DFT results

Task: estimate the r²SCAN result for a 2D form of orthorhombic WSSe (space group Pmma) (number of layers: 1).
Answer: electron affinity 3.80 eV

Q: What does HISS give for MgCN2 (space group R-3m)?
A: The calculated widest DOS gap near the Fermi level EF is 5.861 eV and the calculated E_LUMO − E_HOMO is 5.861 eV.

Q: What does r2SCAN+D3(BJ)-ATM give for the (100) surface of InGa3Al2P6 (space group C2) (5.9 Å film)?
A: The specific surface energy is 1.12 J m⁻².

Task: estimate the HSE result for the (101) surface of tetragonal yttrium scandium arsenide YScAs (space group P4/nmm) (10.8 Å thick film) (remark: doubtful: it includes the strain energy of another functional's geometry).
Answer: specific surface energy 1.62 J m⁻²

Task: estimate the HISS result for cubic intermetallic NiAg7 (space group Fm-3m) (remark: doubtful).
Answer: density of states within about 0.4 eV of the Fermi energy 0.228 states/eV per atom

Task: estimate the GGA-PBEsol result for the (100) surface of tetragonal intermetallic SrAuBi2 (space group P4/nmm) (7.1 Å thick film).
Answer: density of states within about 0.2 eV of the Fermi energy 0.608 states/eV per atom

Task: estimate the r²SCAN result for tetragonal intermetallic NiAu3 (space group I4/mmm).
Answer: density of states within about 0.4 eV of the Fermi energy 0.696 states/eV per atom

Q: What does rev-vdW-DF2 give for cadmium on the gallium site (site 3 of 6) in trigonal Ga6TeSe2S3 (space group P3m1) (site fraction 1/18)?
A: The substitution energy E_sub is 0.74 eV.

Task: estimate the r2SCAN+D3(BJ) result for a sheet of MoVTe4 (space group Cm) (1 layer).
Answer: ΔHf -0.20 eV per atom

Task: estimate the OFR2 result for a neutral hydrogen interstitial in monoclinic Ge2Sb4STe7 (space group Cm) (42 atoms per supercell, pure elements as reference) (remark: doubtful: it includes the strain energy of another functional's geometry).
Answer: formation energy 0.31 eV

Q: What does GGA-PBEsol give for a neutral platinum-on-hafnium antisite defect (next to 1 S and 5 Se) in a sheet of Hf2Pt3S7Se3 (30 atoms per supercell, pure elements as reference)?
A: The formation energy is 3.08 eV.

Q: What does vdW-DF2 give for tetragonal niobium platinum silicide Nb2PtSi2 (space group P4/mbm)?
A: The density of states within about 0.4 eV of the Fermi energy is 0.567 states/eV per atom.

Task: estimate the GGA-PBEsol result for In3Al2PAs4 (space group Imm2).
Answer: conduction-band effective mass 0.05 m_0

Task: estimate the SG4 result for Co substituting for Ni in Ru2Ni (space group Cmcm) (1 in 12).
Answer: density of states within about 0.4 eV of the Fermi energy 1.097 states/eV per atom

Q: What does r²SCAN give for tungsten on the molybdenum site in trigonal cesium vanadium molybdenum oxide CsVMo2O8 (space group P-3) (site fraction 1/6) (remark: doubtful: the run may have ended in a false, metastable or unconverged electronic or spin state)?
A: The substitution energy E_sub is -0.82 eV.

Q: What does LDA give for monoclinic SiC (space group Cm)?
A: The density of states within about 0.4 eV of the Fermi energy is 0.075 states/eV per atom.

Task: estimate the GGA-PBEsol result for a neutral hydrogen interstitial in monoclinic molybdenum nickel boride MoNiB2 (space group P2_1/m) (32 atoms per supercell, pure elements as reference).
Answer: formation energy 0.91 eV

Task: estimate the GGA-PBEsol result for zinc on the thallium site in tetragonal thallium manganese tin telluride Tl2MnSnTe4 (space group I-42m) (site fraction 1/8) (remark: not the ground state).
Answer: calculated E_LUMO − E_HOMO 0.000 eV

Task: estimate the r²SCAN result for monoclinic intermetallic CdAg5Al10 (space group Cm) (distant dopant pair) (remark: doubtful: the cells may differ in a second way, such as a distortion that only some of them made, so their differences needn't come from the stated change).
Answer: pair interaction energy E_int (negative values indicate attraction) -0.113 eV

Q: What does HISS give for a 2D form of vanadium selenide VSe2?
A: The calculated widest DOS gap near the Fermi level EF is 1.498 eV, the calculated E_LUMO − E_HOMO is 1.498 eV and the largest on-site spin moment is 1.313 μB.

Task: estimate the GGA-PBEsol result for Sn substituting for Zr in ZrSi2 (space group C2/c) (1 in 10).
Answer: substitution energy E_sub 4.97 eV

Q: What does HSE give for trigonal barium nickel fluoride Ba2NiF6 (space group P-3m1)?
A: The calculated energy band gap is 6.46 eV.

Task: estimate the DD-r2SCANH result for orthorhombic SrGeOSe2 (space group P2_12_12_1).
Answer: calculated widest DOS gap near the Fermi level EF 4.325 eV and calculated E_LUMO − E_HOMO 4.325 eV
In the lab, it shows a band gap of 3.16 eV (UV-vis diffuse reflectance).

Task: estimate the BLYP result for tetragonal intermetallic Mg14GaSn (space group P4/mmm).
Answer: density of states within about 0.4 eV of the Fermi energy 0.411 states/eV per atom